Calculated properties

hexagonal MnCoGe [P63/mmc] (-3% uniaxial strain along [11-20]) was studied in DFT-PBEsol, where its DOS within ~0.2 eV of EF equals 0.773 states/eV per atom, its spin polarization P close to the Fermi level equals -9.47 %, its highest spin magnetic moment among all atomic sites equals 2.420 μB, its strain energy Es equals 8.652 meV atom⁻¹ and its stress along the uniaxial loading direction (positive for tension) equals -7.759 GPa. Measurements on MnCoGe (hexagonal Ni2In-type, P63/mmc) find an ordered moment of 2.4 μB (for Mn, NMR).

NiRh2 [Immm] (on the lattice of IrRh2) was studied in DFT-r2SCAN, where its DOS within ~0.2 eV of EF equals 1.383 states/eV per atom, its mean magnitude of the group velocity on the Fermi surface equals 2.853 10⁵ m/s, its spin polarization P close to the Fermi level equals -7.99 %, its highest spin magnetic moment among all atomic sites equals 1.005 μB, its orientationally averaged unscreened plasma frequency equals 5.802 eV and its ρ × λ (directional average) equals 6.420 10⁻¹⁶ Ω m².

Within vdW-DF-cx, orthorhombic Ti3InB4 [Pmmm, orthorhombic] is found to have a DOS within ~0.2 eV of EF of 0.416 states/eV per atom.

rhombohedral LaAuGa2 [R-3m, rhombohedral] ((0001)-plane biaxial strain: +3%, cell clamped out of plane) was studied in AM05, where its DOS within ~0.2 eV of EF equals 0.464 states/eV per atom, its mean magnitude of the group velocity on the Fermi surface equals 5.454 10⁵ m/s, its strain energy Es equals 24.68 meV atom⁻¹ and its average in-plane stress (σxx + σyy)/2 (tensile > 0) equals 5.950 GPa.

Within DFT-PBEsol, hexagonal SnSTe [P-6m2, hexagonal] (using the TiSTe cell parameters) is found to have a DOS within ~0.2 eV of EF of 0.466 states/eV per atom.

Within DFT-r2SCAN, Cu3VS4 [P-43m] is found to have a DOS within ~0.2 eV of EF of 0.161 states/eV per atom.

BiAuOSe [Cmme] was studied in rev-vdW-DF2, where its DOS within ~0.2 eV of EF equals 0.031 states/eV per atom.

δ-WN [P-6m2] (+1% biaxial strain in the (10-10) plane) was studied in DFT-r2SCAN, where its DOS within ~0.2 eV of EF equals 0.506 states/eV per atom, its mean magnitude of the group velocity on the Fermi surface equals 7.237 10⁵ m/s, its strain energy Es equals 5.139 meV atom⁻¹ and its average in-plane stress (σxx + σyy)/2 (tensile > 0) equals 7.963 GPa.

trigonal Ag2HfAs2 [P-3m1, trigonal] was studied in DFT-r2SCAN, where its DOS within ~0.2 eV of EF equals 0.083 states/eV per atom.

Within DFT-PBEsol, cubic MnCu2Al [Fm-3m, cubic] (using the MnNi2Al cell parameters) is found to have a DOS within ~0.2 eV of EF of 0.353 states/eV per atom, a mean magnitude of the group velocity on the Fermi surface of 6.997 10⁵ m/s, a spin polarization P close to the Fermi level of -5.51 % and a highest spin magnetic moment among all atomic sites of 3.169 μB. Measurements on unstrained MnCu2Al (Fm-3m) find an ordered moment of 3.7 μB (for Mn, 77 K, neutron diffraction).

Within DFT-HSE06, tetragonal WRh2Cu [I4/mmm, tetragonal] is found to have a DOS within ~0.2 eV of EF of 0.347 states/eV per atom and a mean magnitude of the group velocity on the Fermi surface of 6.979 10⁵ m/s.

Within DFT-r2SCAN, YCuSi [P-6m2] (remark: doubtful: it relaxed to a cell whose proportions differ from the given one's by over 8%) is found to have a DOS within ~0.2 eV of EF of 0.517 states/eV per atom, a mean magnitude of the group velocity on the Fermi surface of 4.666 10⁵ m/s, an orientationally averaged unscreened plasma frequency of 4.309 eV, a bare in-plane plasma frequency ωp,ab of 4.620 eV, a c-axis unscreened plasma energy of 3.606 eV and a ρ × λ (directional average) of 14.72 10⁻¹⁶ Ω m².